According to PBEsol, InLa₂Sb₄ (space group P4̄m2) has a calculated energy band gap of 0.00 eV.
According to r²SCAN, InPdTb (space group P6̄2m) (remark: 4f levels left out) has a calculated energy band gap of 0.00 eV.
At the HSE06 level, Cu2HgSiSe3S (space group Cm) shows a calculated energy band gap of 1.08 eV.
According to HSE06, BeAg₂SiSe₄ (space group I4̄) has a calculated energy band gap of 2.48 eV.
According to HSE06+D3, ThOSe (space group P4/nmm) has a calculated energy band gap of 1.39 eV. In the lab, it shows a band gap of 1.65 eV (single crystal, single-crystal optical absorption).
At the r2SCAN+rVV10 level, BeSiAsP (space group Cc) shows a calculated energy band gap of 1.29 eV.
According to HSE06, Mn₂BaO₄ (space group Pbcn) has a calculated energy band gap of 4.03 eV.
At the HSE06 level, Sc₂CaO₄ (space group Cmcm) shows a calculated energy band gap of 4.49 eV.
According to HSE06, Mo₄Ca₇O₁₉ (space group C2/m) has a calculated energy band gap of 3.46 eV.
According to r2SCAN+rVV10, SrSHI (space group P6₃mc) has a calculated energy band gap of 4.22 eV.
According to DD-r2SCANH with spin-orbit coupling, ordered Mg₀.₂₅Hg₀.₂₅Zn₀.₅S (space group I4̄2m) has a calculated energy band gap of 3.21 eV.
At the r²SCAN level, BiAsO₄ (space group I4₁/a) shows a calculated energy band gap of 3.50 eV.
At the HSE06 level, Ti3GeO8 (space group P2/m) shows a calculated energy band gap of 3.26 eV.
At the r²SCAN level, CuRh₃ (space group I4/mmm) shows a calculated energy band gap of 0.00 eV.
According to DD-r2SCANH with spin-orbit coupling, Sn₂TiO₄ (space group P4₂/mbc) has a calculated energy band gap of 2.20 eV. When it is measured, the optical gap is 1.5 eV (roughly, the onset of the photovoltage, at an unstated temperature, by surface photovoltage spectroscopy, on a powder).
At the r²SCAN level, ZnLiPS₄ (space group I4̄) shows a calculated energy band gap of 3.08 eV. In experiments on it, the optical gap is 3.38 eV (at an unstated temperature).